DFT (r2SCAN) gives Cu2ZnSnSe4 (Pmn21) a highest Γ-point phonon frequency of the simulation cell of 231.8 cm-1.

PET-MAD-S 1.6 (machine-learned potential) gives AuAgSn$_{4}$ (#123) a highest Γ-point phonon frequency of the simulation cell of 136.5 cm-1.

DFT (r2SCAN) gives Cd$_{2}$AlPO$_{2}$ (#36) a highest Γ-point phonon frequency of the simulation cell of 697.9 cm-1.

hybrid DFT (HSE06) gives Ag$_{4}$Br$_{3}$I (#221) a highest Γ-point phonon frequency of the simulation cell of 113.8 cm-1.

Experiment gives InBi (B10 tetragonal, P4/nmm) a Debye temperature of 140 K (calorimetric, low-temperature limit). DFT-PBEsol predicts that indium bismuthide (#216) has a highest Γ-point phonon frequency of the simulation cell of 141.2 cm-1, a polycrystalline Poisson's ratio ν (Hill average) of 0.322, a speed of sound (longitudinal, polycrystalline) of 2.788 km s⁻¹, a shear sound speed (polycrystalline) of 1.427 km s⁻¹ and an elastic Debye temperature θ$_{D}$ of 141.6 K.

DFT (r2SCAN) predicts that Ba$_{2}$CaSrNb$_{2}$O$_{9}$ (#164) has a highest Γ-point phonon frequency of the simulation cell of 835.0 cm-1.

r2SCAN+D3(BJ)-ATM gives low-cristobalite aluminum phosphate (#20) a highest Γ-point phonon frequency of the simulation cell of 1218 cm-1.

DFT-PBEsol predicts that HgCd$_{2}$TeSe$_{2}$ (#8) has a highest Γ-point phonon frequency of the simulation cell of 185.1 cm-1.

PET-OMat-S (machine-learned potential) predicts that Zr$_{2}$Co$_{2}$Zn (#12) has a highest Γ-point phonon frequency of the simulation cell of 258.6 cm-1.

DFT (r2SCAN) gives Cs$_{2}$MgI$_{4}$ (#139) a highest Γ-point phonon frequency of the simulation cell of 174.9 cm-1.

hybrid DFT (HSE06) predicts that MgNiO$_{2}$ (#123) has a highest Γ-point phonon frequency of the simulation cell of 590.6 cm-1 and a largest local spin magnetic moment μ$_{spin}$ of 1.758 Bohr magnetons.

DFT (r2SCAN) gives In2ScAsS3 (Cm) a highest Γ-point phonon frequency of the simulation cell of 403.3 cm-1.

PET-OMat-S (machine-learned potential) predicts that CdPbSnSe$_{2}$Te (#44) has a highest Γ-point phonon frequency of the simulation cell of 136.1 cm-1.

DFT (r2SCAN) predicts that CsVOBr$_{2}$Cl$_{2}$ (#5) has a highest Γ-point phonon frequency of the simulation cell of 1067 cm-1.

r2SCAN+D3(BJ)-ATM gives lithium metatitanate (#65) a highest Γ-point phonon frequency of the simulation cell of 713.6 cm-1.

PET-OMAD-S (machine-learned potential) gives SrZnCdGeSi (#5) a highest Γ-point phonon frequency of the simulation cell of 338.1 cm-1.

SevenNet-0 (machine-learned potential) predicts that ZrVCoSi$_{2}$ (#119) has a highest Γ-point phonon frequency of the simulation cell of 497.4 cm-1.

hybrid DFT (HSE06) gives MnHgCl$_{2}$ (#12) (ε$_{biax}$ = +2.4% in the (010) plane, all other strains zero) (remark: doubtful: it relaxed to a cell whose proportions differ from the given one's by over 8%) a highest Γ-point phonon frequency of the simulation cell of 260.9 cm-1, a largest local spin magnetic moment μ$_{spin}$ of 4.628 Bohr magnetons, a strain energy E$_{s}$ of 1.956 meV per atom and a mean in-plane stress (negative in compression) of 0.398 GPa.

DFT (r2SCAN) gives bismuth oxysulfide (#58) (external pressure of 8 GPa) a highest Γ-point phonon frequency of the simulation cell of 569.1 cm-1.

DFT-PBEsol predicts that Ac$_{2}$NOBr (#156) has a highest Γ-point phonon frequency of the simulation cell of 497.8 cm-1.

SevenNet-l3i5 (machine-learned potential) gives NiPdAu2Sn8 (I4/mmm) a highest Γ-point phonon frequency of the simulation cell of 109.8 cm-1 and a mixing energy relative to PdAuSn$_{4}$ and NiAuSn$_{4}$ in the P4/mmm structure of -0.440 meV per atom.

PET-OMat-S (machine-learned potential) gives Ti$_{2}$CuAl$_{3}$ (#166) a highest Γ-point phonon frequency of the simulation cell of 511.1 cm-1.

DFT (r2SCAN) gives FrCsPtH$_{2}$ (#63) a highest Γ-point phonon frequency of the simulation cell of 1978 cm-1 and a mixing energy relative to Fr$_{2}$PtH$_{2}$ and Cs$_{2}$PtH$_{2}$ in the I4/mmm structure of 0.565 meV per atom.

hybrid DFT (HSE06) predicts that Mg$_{3}$ZnGe$_{4}$As$_{8}$ (#1) has a highest Γ-point phonon frequency of the simulation cell of 302.8 cm-1 and a mixing energy relative to ZnGeAs$_{2}$ and MgGeAs$_{2}$ in the Pna21 structure of 5.273 meV per atom.

hybrid DFT (HSE06) gives BaSrCa$_{4}$P$_{4}$ (#12) a highest Γ-point phonon frequency of the simulation cell of 270.4 cm-1 and a mixing energy relative to BaCa$_{2}$P$_{2}$ and SrCa$_{2}$P$_{2}$ in the P-3m1 structure of 5.589 meV per atom.

When MnTe (hexagonal NiAs type, P63/mmc) is measured, the ordered moment is 4.8 μB (for Mn, neutron diffraction). DFT-PBEsol gives manganese telluride (#36) a highest Γ-point phonon frequency of the simulation cell of 201.8 cm-1 and a largest local spin magnetic moment μ$_{spin}$ of 4.125 Bohr magnetons.

DFT-PBEsol predicts that Au$_{3}$Al$_{2}$GaSe$_{6}$ (#12) has a highest Γ-point phonon frequency of the simulation cell of 341.9 cm-1 and a mixing energy relative to AuAlSe$_{2}$ and AuGaSe$_{2}$ in the R-3m structure of 1.006 meV per atom.

DFT (r2SCAN) gives MgZn$_{4}$SeS$_{2}$Te$_{2}$ (#8) a highest Γ-point phonon frequency of the simulation cell of 337.5 cm-1 and a mixing energy relative to MgZn$_{4}$Se$_{3}$Te$_{2}$ and MgZn$_{4}$S$_{3}$Te$_{2}$ in the Cm structure of -5.863 meV per atom.

DFT-PBEsol predicts that MgSnO3 (Imma) has a highest Γ-point phonon frequency of the simulation cell of 717.8 cm-1.

DFT-PBEsol predicts that CsLiCdSe2 (I-4m2) (remark: doubtful: two programs disagree under PBEsol) has a highest Γ-point phonon frequency of the simulation cell of 329.4 cm-1.

MACE-MPA-0 (machine-learned potential) gives CrAu5 (Cmmm) (-2.25% biaxial strain in the (001) plane) a highest Γ-point phonon frequency of the simulation cell of 177.9 cm-1, a strain energy E$_{s}$ of 6.197 meV per atom and a mean in-plane stress (negative in compression) of -2.627 GPa.

HSE06+D3 predicts that InAlSeS (#156) has a highest Γ-point phonon frequency of the simulation cell of 401.4 cm-1.